First-principles data

## hexagonal aluminium nitride (space group P6_3/mmc, hexagonal)
HSE06@PBE results
calculated lowest direct band-gap energy E_dir: 3.897 eV
experiment: AlN (F-43m): smallest direct gap = 5.93 eV (film, spectroscopic ellipsometry)

## monoclinic In2PbCl2Br2 (space group C2/m, monoclinic), under biaxial strain of -1.2% in the (001) plane
DD-r²SCANH results
calculated lowest direct band-gap energy E_dir: 3.015 eV

## rhombohedral In6GaAs7 (space group R3, rhombohedral), lattice fixed to that of In6GaP7
r²SCAN0 results
calculated lowest direct band-gap energy E_dir: 2.042 eV

## tetragonal Mg2SnSiN4 (space group I-4, tetragonal), -4.5% equibiaxial strain in (001), other strain components zero
hybrid DFT (HSE06) results
calculated lowest direct band-gap energy E_dir: 4.285 eV

## SnPb7Se4Te4 (space group Pm), -0.8% biaxial strain in the (010) plane
rev-vdW-DF2 results
calculated lowest direct band-gap energy E_dir: 0.325 eV

## monoclinic Ga2AlPSe3 (space group Cm, monoclinic)
DFT (PBEsol) results
calculated lowest direct band-gap energy E_dir: 0.662 eV

## monoclinic ordered GaTe0.625Se0.375 (space group Pm, monoclinic), Pm-ordered, unlike-pair fraction 36%
DFT-LDA results
calculated lowest direct band-gap energy E_dir: 0.426 eV

## orthorhombic tritantalum pentanitride, [001] axis strained uniaxially by -1.5%
HSE12s results
calculated lowest direct band-gap energy E_dir: 2.495 eV

## cubic cesium hexabromohafnate
r²SCAN+SOC results
calculated lowest direct band-gap energy E_dir: 3.541 eV

## monoclinic C7H8P4Te (space group P2_1, monoclinic)
HSE06+D3(BJ) results
calculated lowest direct band-gap energy E_dir: 1.095 eV
directionally averaged hole effective mass (harmonic mean): 0.688 mₑ

## tetragonal dimercury diiodide (space group I4/mmm, tetragonal), at 1 gigapascals
DFT (r2SCAN) results
calculated lowest direct band-gap energy E_dir: 2.150 eV

## N-Nb2O5 (space group C2/m), -2.4% biaxial strain in the (001) plane
DFT-LDA results
calculated lowest direct band-gap energy E_dir: 2.150 eV
experiment: unstrained Nb2O5 (orthorhombic T-phase, Pbam): band gap = 3.42 eV (powder, UV-vis spectroscopy)

## rhombohedral NaIn4I5 (space group R-3m, rhombohedral), under biaxial strain of +1.2% in the (0001) plane
hybrid DFT (HSE06) results
calculated lowest direct band-gap energy E_dir: 2.085 eV

## rhombohedral NaZnSeH (space group R-3m, rhombohedral)
PBEsol+D3(BJ) results
calculated lowest direct band-gap energy E_dir: 2.088 eV

## monoclinic CH5NO2 (space group Pc, monoclinic), at 2 gigapascals
DFT-LDA results
calculated lowest direct band-gap energy E_dir: 4.340 eV

## 21R-carborundum
hybrid DFT (HSE06) results
calculated lowest direct band-gap energy E_dir: 3.982 eV
experiment: SiC (cubic, F-43m): smallest direct gap = 6.0 eV (300 K)

## triclinic C20H10N2 (space group P-1, triclinic), at 1.5 gigapascals
TASK results
calculated lowest direct band-gap energy E_dir: 1.020 eV

## monoclinic Ba2SiTeSe3 (space group P2_1/m, monoclinic)
GLLB-SC results
calculated lowest direct band-gap energy E_dir: 3.495 eV

## rhombohedral CsKInBi (space group R3m, rhombohedral)
HSE12 results
calculated lowest direct band-gap energy E_dir: 1.048 eV
directionally averaged hole effective mass (harmonic mean): 0.563 mₑ

## orthorhombic Au2ScInS4 (space group P222_1, orthorhombic)
DFT (r2SCAN) results
calculated lowest direct band-gap energy E_dir: 1.619 eV

## hexagonal tin(II) oxide (space group P6_3mc, hexagonal), lattice fixed to that of PbO
hybrid DFT (HSE06) results
calculated lowest direct band-gap energy E_dir: 2.597 eV
experiment: unstrained SnO (P4/nmm): smallest direct gap = 2.27 eV

## orthorhombic CaMgSn2O6 (space group Pmn2_1, orthorhombic)
DFT (r2SCAN) results
calculated lowest direct band-gap energy E_dir: 3.117 eV

## tetragonal NaBaAgHfS4 (space group I-4, tetragonal)
hybrid DFT (HSE06) results
calculated lowest direct band-gap energy E_dir: 3.028 eV
directionally averaged hole effective mass (harmonic mean): 0.849 mₑ

## orthorhombic CaAgSb (space group Pnma, orthorhombic), +1.5% equibiaxial strain in (001), other strain components zero
MVS results
calculated lowest direct band-gap energy E_dir: 0.919 eV

## H-type La2Si2O7 (space group P-1), -1.5% uniaxial strain along [010]
DFT (PBEsol) results
calculated lowest direct band-gap energy E_dir: 4.907 eV

## tetragonal Sr4PBiSe (space group I4mm, tetragonal)
revTPSS results
calculated lowest direct band-gap energy E_dir: 0.353 eV

## monoclinic C6H8O2 (space group C2/c, monoclinic), at 2 gigapascals
B3LYP results
calculated lowest direct band-gap energy E_dir: 3.888 eV

## NiPbTeO6 (space group P312)
MS-B86bl results
calculated lowest direct band-gap energy E_dir: 1.292 eV

## triclinic C12H12N2Te2 (space group P-1, triclinic), [001] axis strained by +2.4%, remaining dimensions unchanged
DD-RSH-CAM results
calculated lowest direct band-gap energy E_dir: 3.185 eV

## SnPt2S4Se2 (space group P3m1)
vdW-DF-cx results
calculated lowest direct band-gap energy E_dir: 0.965 eV

## rhombohedral GaBiTe2 (space group R-3m, rhombohedral)
hybrid DFT (HSE06) results
calculated lowest direct band-gap energy E_dir: 0.414 eV

## SbAs3Te6 (space group P21/m)
DFT (PBEsol) results
calculated lowest direct band-gap energy E_dir: 0.390 eV